DFT results

Compound & Symmetry & System & Theory & Remark & Result & measured \\
\hline
zinc-blende GaP & F-43m & (110) surface, 9.7 Å film & rSCAN & doubtful: it includes the strain energy of another functional's geometry & surface energy per unit area 0.91 J/m2 & surface energy = 1.5 J/m² (single crystal, (110) face, indentation bend fracture) \\
reidite (zirconium silicate) & - & (001) surface, d$_{slab}$ = 5.3 Å & LDA & - & ionization energy 7.69 eV & - \\
WMo & Imma & (001) surface, 9.0 Å film & EAM (force field) & - & surface energy per unit area 2.40 J/m2 & - \\
HfZrTiSiO$_{8}$ & I$\bar{4}$m2 & - & MACE-MPA-0 (machine-learned potential) & - & K$_{0}$ 198 GPa & - \\
monoclinic InGaAl2O6 & Cm, #8 & - & r2SCAN0 & - & theoretical largest eigenvalue gap in the neighborhood of the Fermi level 5.364 eV; theoretical HOMO-LUMO energy gap ΔE$_{HL}$ 5.364 eV & - \\
Ga$_{5}$AlN$_{6}$ (10$\bar{1}$0) & P31m & d$_{slab}$ = 4.8 Å & r2SCAN & - & ionization energy 5.73 eV & - \\
Ta$_{2}$BP & R$\bar{3}$m & - & r2SCAN & - & enthalpy of formation -0.71 eV per atom & - \\
β-cobalt aluminide & - & Ga replacing Al (Ga$_\text{Al}$), 1 in every 16 substituted & LAK & doubtful: it includes the strain energy of another functional's geometry & substitution energy E$_{sub}$ 0.82 eV & - \\
HfZrN$_{2}$ (010) & C2/m & d$_{slab}$ = 8.1 Å & r2SCAN & doubtful & DOS near E$_{F}$ (about ±0.2 eV) 0.584 states/eV per atom & - \\
Ga$_{2}$Al$_{2}$P$_{3}$Sb & R3m & Te replacing Sb (Te$_\text{Sb}$), 1 in every 4 substituted & PBE & doubtful: it includes the strain energy of another functional's geometry & substitution energy E$_{sub}$ 0.05 eV & - \\
TaRu$_{2}$Al (110) & P4/mmm & d$_{slab}$ = 4.4 Å & PBE & - & DOS near E$_{F}$ (about ±0.2 eV) 0.928 states/eV per atom & - \\
cubic perovskite lanthanum titanium trioxide & - & - & PBEsol & - & V/N 11.9 A^3/atom & volume = 12.05 Å³/atom (diffraction) \\